First-principles data

Formula & Space group & lab value & Functional & Remark & Result \\
\hline
AlIrRhFe₂ & #107 & - & DFT (r2SCAN) & - & maximum on-site magnetic moment 3.23 μ_B; saturation magnetisation μ_0M_s 1.30 T; absolute spin polarisation at the Fermi level 30 %; ferromagnetic stabilization energy relative to the lowest competing magnetic order 30.4 meV per magnetic atom \\
CsCl-type AuGd & - & - & DFT (r2SCAN) & - & maximum on-site magnetic moment 7.18 μ_B; saturation magnetisation μ_0M_s 0.00 T; absolute spin polarisation at the Fermi level 0.0 %; ferromagnetic stabilization energy relative to the lowest competing magnetic order -29 meV per magnetic atom \\
sodium cobalt oxide & #33 & - & r2SCAN+U & - & maximum on-site magnetic moment 2.75 μ_B; saturation magnetisation μ_0M_s 0.00 T; ferromagnetic stabilization energy relative to the lowest competing magnetic order -187 meV per magnetic atom \\
MnK₂I₆ & #14 & - & DFT (r2SCAN) & - & maximum on-site magnetic moment 3.63 μ_B; saturation magnetisation μ_0M_s 0.10 T; ferromagnetic stabilization energy relative to the lowest competing magnetic order 4 meV per magnetic atom \\
WRuLiO₆ & #113 & - & r2SCAN+U & - & maximum on-site magnetic moment 1.20 μ_B; saturation magnetisation μ_0M_s 0.00 T; ferromagnetic stabilization energy relative to the lowest competing magnetic order -226 meV per magnetic atom \\
Ga₂Co₆Se₆S₃ & #22 & - & DFT (r2SCAN) & - & maximum on-site magnetic moment 2.21 μ_B; saturation magnetisation μ_0M_s 0.00 T \\
o-lutetium manganite & - & ordered moment 3.37 μB (for Mn, 8 K, neutron powder diffraction) & r2SCAN+U & - & maximum on-site magnetic moment 3.34 μ_B; saturation magnetisation μ_0M_s 0.85 T; ferromagnetic stabilization energy relative to the lowest competing magnetic order 2 meV per magnetic atom \\
Li2CoSnO4 & P2/m & - & r2SCAN+U & - & maximum on-site magnetic moment 2.61 μ_B; saturation magnetisation μ_0M_s 0.00 T; ferromagnetic stabilization energy relative to the lowest competing magnetic order -3 meV per magnetic atom \\
MnCoSe₂ & #26 & - & r2SCAN+rVV10 & - & maximum on-site magnetic moment 4.19 μ_B; saturation magnetisation μ_0M_s 0.26 T; ferromagnetic stabilization energy relative to the lowest competing magnetic order -185 meV per magnetic atom \\
alpha-MnS & Fm-3m & ordered moment 5 μB (α, for Mn, 4.2 K) & DFT-PBE & - & maximum on-site magnetic moment 4.37 μ_B; saturation magnetisation μ_0M_s 1.63 T \\
Co₃Mn₂ & #139 & - & DFT (r2SCAN) & - & maximum on-site magnetic moment 3.30 μ_B; saturation magnetisation μ_0M_s 2.32 T; absolute spin polarisation at the Fermi level 11 %; ferromagnetic stabilization energy relative to the lowest competing magnetic order 150 meV per magnetic atom \\
EuOs2P2 & I4/mmm & - & DFT (r2SCAN) & - & maximum on-site magnetic moment 6.79 μ_B; saturation magnetisation μ_0M_s 0.90 T; absolute spin polarisation at the Fermi level 35 %; ferromagnetic stabilization energy relative to the lowest competing magnetic order 11 meV per magnetic atom \\
AgUF6 & P42/m & - & r2SCAN+U & - & maximum on-site magnetic moment 0.89 μ_B; saturation magnetisation μ_0M_s 0.00 T; ferromagnetic stabilization energy relative to the lowest competing magnetic order -2 meV per magnetic atom \\
LiVF3 & P6322 & - & r2SCAN+U & - & maximum on-site magnetic moment 2.18 μ_B; saturation magnetisation μ_0M_s 0.00 T; ferromagnetic stabilization energy relative to the lowest competing magnetic order -211 meV per magnetic atom \\
FeRbBr₃ & #38 & FeRbBr3 (P63cm): ordered moment 2 μB (powder, for Fe, 4.5 K, collinear model, one-third of Fe moments zero, neutron diffraction) & DFT-PBE & - & maximum on-site magnetic moment 3.42 μ_B; saturation magnetisation μ_0M_s 0.00 T; ferromagnetic stabilization energy relative to the lowest competing magnetic order -15 meV per magnetic atom \\
WF3 & Pm-3m & - & HSE06+D3 & - & maximum on-site magnetic moment 1.43 μ_B; saturation magnetisation μ_0M_s 0.00 T; ferromagnetic stabilization energy relative to the lowest competing magnetic order -191 meV per magnetic atom \\
MnCoZnO₃ & #9 & - & r2SCAN+U & - & maximum on-site magnetic moment 4.00 μ_B; saturation magnetisation μ_0M_s 0.00 T; ferromagnetic stabilization energy relative to the lowest competing magnetic order -79 meV per magnetic atom \\
Ag₂F₉ & #150 & - & DFT-PBE & - & maximum on-site magnetic moment 0.14 μ_B; saturation magnetisation μ_0M_s 0.06 T; absolute spin polarisation at the Fermi level 99 %; ferromagnetic stabilization energy relative to the lowest competing magnetic order 28 meV per magnetic atom \\
VCs₃F₅ & #193 & - & r2SCAN+U & - & maximum on-site magnetic moment 2.29 μ_B; saturation magnetisation μ_0M_s 0.00 T; ferromagnetic stabilization energy relative to the lowest competing magnetic order -7 meV per magnetic atom \\
PdCo₅ & #155 & - & DFT (r2SCAN) & - & maximum on-site magnetic moment 2.01 μ_B; saturation magnetisation μ_0M_s 1.62 T; absolute spin polarisation at the Fermi level 61 %; ferromagnetic stabilization energy relative to the lowest competing magnetic order 151.2 meV per magnetic atom \\
VFe₂LiS₄ & #42 & - & r2SCAN+rVV10 & - & maximum on-site magnetic moment 2.88 μ_B; saturation magnetisation μ_0M_s 0.00 T; ferromagnetic stabilization energy relative to the lowest competing magnetic order -48.1 meV per magnetic atom \\
YCo3Ni2 & Cmmm & - & DFT (r2SCAN) & - & maximum on-site magnetic moment 1.87 μ_B; saturation magnetisation μ_0M_s 0.78 T; absolute spin polarisation at the Fermi level 65 %; ferromagnetic stabilization energy relative to the lowest competing magnetic order 31 meV per magnetic atom \\
Sr2MnMoO6 & I4/mmm & Sr2MnMoO6 (P21/c): ordered moment 4.17 μB (for Mn, 1.8 K, neutron powder diffraction) & DFT (r2SCAN) & - & maximum on-site magnetic moment 3.18 μ_B; saturation magnetisation μ_0M_s 0.31 T; absolute spin polarisation at the Fermi level 74 %; ferromagnetic stabilization energy relative to the lowest competing magnetic order 59 meV per magnetic atom \\
Pt₂MnZr & #225 & - & DFT (r2SCAN) & the magnetic order is undecided & maximum on-site magnetic moment 4.26 μ_B; saturation magnetisation μ_0M_s 0.00 T; absolute spin polarisation at the Fermi level 0.0 %; ferromagnetic stabilization energy relative to the lowest competing magnetic order -1 meV per magnetic atom \\
lithium iron arsenate & #74 & - & r2SCAN+U & - & maximum on-site magnetic moment 3.47 μ_B; saturation magnetisation μ_0M_s 0.00 T; ferromagnetic stabilization energy relative to the lowest competing magnetic order -13 meV per magnetic atom \\
Cu₄PtGd & #216 & - & DFT-PBE & - & maximum on-site magnetic moment 7.00 μ_B; saturation magnetisation μ_0M_s 0.96 T; absolute spin polarisation at the Fermi level 13 %; ferromagnetic stabilization energy relative to the lowest competing magnetic order 11 meV per magnetic atom \\
Th4Pa3Ru3 & Cmcm & - & DFT (r2SCAN) & the magnetic order is undecided & maximum on-site magnetic moment 0.27 μ_B; saturation magnetisation μ_0M_s 0.05 T; absolute spin polarisation at the Fermi level 8 %; ferromagnetic stabilization energy relative to the lowest competing magnetic order 0.0 meV per magnetic atom \\
CuGd₂RbO₅ & #127 & - & DFT-PBE & - & maximum on-site magnetic moment 6.79 μ_B; saturation magnetisation μ_0M_s 0.00 T; ferromagnetic stabilization energy relative to the lowest competing magnetic order -3.8 meV per magnetic atom \\
Heusler MnRh₂Si & - & - & DFT (r2SCAN) & - & maximum on-site magnetic moment 3.82 μ_B; saturation magnetisation μ_0M_s 1.11 T; absolute spin polarisation at the Fermi level 85 % \\
vanadium triiodide & #193 & - & r2SCAN+rVV10 & - & maximum on-site magnetic moment 1.96 μ_B \\
Tc₂LaKO₆ & #63 & - & DFT (r2SCAN) & - & maximum on-site magnetic moment 1.48 μ_B; saturation magnetisation μ_0M_s 0.00 T; ferromagnetic stabilization energy relative to the lowest competing magnetic order -343 meV per magnetic atom \\
MnCaGe & #129 & ordered moment 3.34 μB (for Mn, by neutron diffraction, where another study found 3.8 μB) & DFT (r2SCAN) & - & maximum on-site magnetic moment 3.91 μ_B; saturation magnetisation μ_0M_s 0.00 T \\